- Y2PdN (Cmcm), (150) surface: LDA γ$_{surf}$ 1.2 J m-2
- BeGeN2 (Pna21): HSE06 calculated VBM–CBM gap 5.0 eV; vs observed: BeGeN2 (Pmc21): band gap = 4.9 eV (powder, diffuse reflectance)
- ordered PdTe$_{1.5}$S$_{0.5}$ (P2$_{1}$): r2SCAN+rVV10 net spin moment 0.0 μB/atom
- Ta$_{9}$Au$_{2}$ (I4/mmm), (110) surface plane: r²SCAN γ$_{surf}$ 2.4 J m-2
- MnGeSb$_{2}$ (I$\bar{4}$2d): HSE06+D3 (remark: the magnetic order is undecided) site magnetic moment (max.) 4.38 μ_B, spontaneous magnetization 0.00 T
- Zr$_{3}$Tl$_{2}$N$_{2}$ (R$\bar{3}$m): r²SCAN E$_{form}$ -1.1 eV/atom
- Cs2SiCl4 (Pnma): r2SCAN+rVV10 E$_{form}$ -1.8 eV/atom
- Ni$_{3}$Nb$_{7}$O$_{20}$ (P$\bar{1}$): r²SCAN V/N 11 Å³ per atom
- ordered Sr$_{0.5}$Ca$_{0.5}$HgO$_{2}$ (R$\bar{3}$m): r²SCAN V/N 19 Å³ per atom
- Ce4Tc7Ge6 (Im-3m): GGA-PBEsol calculated VBM–CBM gap 0.0 eV
- K2Ca2(SO4)3 (P212121): r²SCAN shear elastic modulus 20 GPa, Young's modulus of elasticity 49 GPa
- Mo$_{36}$Se$_{43}$ (P3): r²SCAN net spin moment 0.0 μB/atom
- Cu2BeGeS4 (I-42m), (110) surface: r²SCAN (remark: may be polar) γ$_{surf}$ 0.6 J m-2
- SrLa$_{3}$Cr$_{2}$Ru$_{2}$O$_{12}$ (P1): r²SCAN calculated VBM–CBM gap 0.1 eV
- CsLaTh2O6 (P-3m1): HSE06 V/N 17 Å³ per atom
- rock-salt ZnO (Fm-3m): r²SCAN D$_{calc}$ 6.96 g/cm^3, energy relative to competing phases 103 meV atom⁻¹, E$_{coh}$ per atom 3.69 eV/atom; vs observed: density = 6.91 g/cm³ (rock salt); ZnO (P63mc): cohesive energy = 728.18 kJ/mol (enthalpy of atomisation at 298.15 K)